DFT results

* C$_{10}$H$_8$N$_2$O$_2$Te (space group P$\bar{1}$): SevenNet-l3i5+D3(BJ) (machine-learned potential) (remark: doubtful: it relaxed to a cell whose proportions differ from the given one's by over 8%) ΔH$_f$ -0.07 eV/atom
* TiCr$_5$Ga$_2$ (space group P$\bar{4}$m2), +1.5% uniaxial strain along [100]: DFT (LDA) near-Fermi-level density of states (DOS, window half-width ≈ 0.2 eV) 0.802 states/eV per atom
* rock salt SrO (space group Fm$\bar{3}$m): vdW-DF2 V/N 18.4 Å³ per atom; vs measured: volume = 17.01 Å³/atom (diffraction)
* ordered GaP$_{0.2}$As$_{0.8}$ (space group Imm2), -1.5% biaxial strain in the (001) plane: DFT (r2SCAN) V/N 21.8 Å³ per atom